{"formula": "trigonal GeAsSe", "sg": "P3̄m1, no. 164", "xc": "HSE06", "calculated bandgap energy [eV]": 0.00}
{"formula": "wurtzite AlN", "sg": "P6₃mc, no. 186", "xc": "r²SCAN", "calculated bandgap energy [eV]": 4.93, "expt.": "band gap 6.2 eV (wurtzite, 300 K, direct)"}
{"formula": "rhombohedral InB₃O₆", "sg": "R3̄, no. 148", "xc": "HSE06", "calculated bandgap energy [eV]": 5.70}
{"formula": "monoclinic RaPtH₃ (radium platinum hydride)", "sg": "C2/c, no. 15", "xc": "DD-r2SCANH with spin-orbit coupling", "calculated bandgap energy [eV]": 2.03}
{"formula": "orthorhombic Nd₂BeO₄ (neodymium beryllium oxide)", "sg": "Pna2₁, no. 33", "xc": "HSE06", "remark": "4f levels left out", "calculated bandgap energy [eV]": 5.04}
{"formula": "trigonal Bi₂S₃ (bismuth sulfide)", "sg": "P3̄m1, no. 164", "xc": "HSE06", "calculated bandgap energy [eV]": 1.34, "expt.": "Bi2S3 (Pnma): band gap 1.27 eV"}
{"formula": "monoclinic BaLa₂WO₇ (barium lanthanum tungsten oxide)", "sg": "P2₁/c, no. 14", "xc": "HSE06", "calculated bandgap energy [eV]": 4.38}
{"formula": "Mg4Nb2WO12", "sg": "R-3", "xc": "r²SCAN", "calculated bandgap energy [eV]": 3.43}
{"formula": "monoclinic SnSbSe₂F", "sg": "P2₁/m, no. 11", "xc": "HSE06+D3", "calculated bandgap energy [eV]": 1.35}
{"formula": "tetragonal Sr₂AgInP₂H₂", "sg": "P4̄m2, no. 115", "xc": "r²SCAN", "calculated bandgap energy [eV]": 0.84}
{"formula": "cubic PtS₂ (platinum sulfide)", "sg": "Fd3̄m, no. 227", "xc": "HSE06", "calculated bandgap energy [eV]": 2.15, "expt.": "PtS2 (P-3m1): band gap 0.7 eV (powder, quoted from Hulliger)"}
{"formula": "GdCuO2", "sg": "R-3m", "xc": "HSE06", "calculated bandgap energy [eV]": 3.89}